DFT results

Compound & Space group & System & Functional & Remark & Result & experiment \\
\hline
MnMo2Ti & #216 & neutral Ti_Mn, 32-atom cell, from the pure elements & r2SCAN+rVV10 & - & formation enthalpy -0.2 eV & - \\
CuNiLa2Si4 & #38 & neutral Si_Ni, 32-atom cell & PBEsol & - & DOS within ~0.4 eV of E_F 0.309 states/eV per atom & - \\
BaHOCl & Pnma & (010) surface, 11.9 Å film & r2SCAN & - & surface energy γ 0.3 J m⁻² & - \\
TiZrBa2O6 & #225 & - & r2SCANh & - & calculated widest band gap in the vicinity of the Fermi level 3.623 eV; calculated energy separation between the highest filled and lowest empty states 3.623 eV & TiZrBa2O6 (alloy, Pm-3m): band gap = 3.3 eV (diffuse reflectance) \\
PdPt2Si4 & #166 & - & r2SCAN+SOC & - & calculated bandgap energy 0.0 eV & - \\
Sb4Se3Te3 & - & sheet & r2SCAN & doubtful & CBM depth below vacuum 4.6 eV & - \\
NiVGe & #62 & (010) slab, 3.6 Å film & PBEsol+DMFT & - & largest screened d-shell local moment in the paramagnetic phase 0.516 μB; max. d-shell μ_inst 1.975 μB; m*/m_band 1.431 & - \\
InAgMg2S4 & #8 & (010) slab, 10.1 Å film & r2SCAN & - & VBM depth below vacuum 5.7 eV & - \\